Hg$_{8}$Zn$_{4}$Se$_{6}$TeS$_{5}$ [Cm] | r2SCAN | average volume per atom: 26.2 Å³ per atom
Ba2NiF6 [P-3m1] | PET-OMat-S (machine-learned potential) | average volume per atom: 15.0 Å³ per atom
In$_{4}$BiSb$_{3}$ [I4mm] | PBEsol | average volume per atom: 28.0 Å³ per atom
Ba$_{2}$Zn$_{2}$PSbO [P1] | SevenNet-0 (machine-learned potential) (remark: doubtful: it relaxed to a cell whose proportions differ from the given one's by over 8%) | average volume per atom: 25.3 Å³ per atom
AlB2-type YB$_{2}$ | HSE06 | average volume per atom: 12.0 Å³ per atom [measured: volume = 11.98 Å³/atom (diffraction)]
LaRhSi$_{2}$ [Cmcm] | PET-OMat-S (machine-learned potential) | average volume per atom: 19.4 Å³ per atom
LaAl2Sn2 [Fmmm] | PET-OMat-S (machine-learned potential) | average volume per atom: 25.5 Å³ per atom
TmCrO4 [I41/amd] | PBEsol | average volume per atom: 12.9 Å³ per atom [measured: volume = 12.74 Å³/atom (diffraction)]
SrY$_{4}$Se$_{5}$ [C2/m] | PBEsol | average volume per atom: 24.1 Å³ per atom
Zr$_{4}$Cu$_{3}$AuIn$_{4}$ [P$\bar{4}$3m] | r2SCAN | average volume per atom: 20.6 Å³ per atom
Ta6Al7 [R-3m] | r2SCAN | average volume per atom: 16.1 Å³ per atom
Sb$_{3}$AsAg$_{4}$Se$_{8}$ [R$\bar{3}$m] | PBEsol | average volume per atom: 22.2 Å³ per atom
MgBeC2N4 [C222] | PBEsol | average volume per atom: 11.6 Å³ per atom
Ge$_{4}$Si$_{3}$C [Cm] | PBEsol | average volume per atom: 19.1 Å³ per atom
Zr$_{2}$GaN [R$\bar{3}$m] | HSEsol | average volume per atom: 15.6 Å³ per atom
PbSn5Te6 [C2/m] | PBEsol | average volume per atom: 31.4 Å³ per atom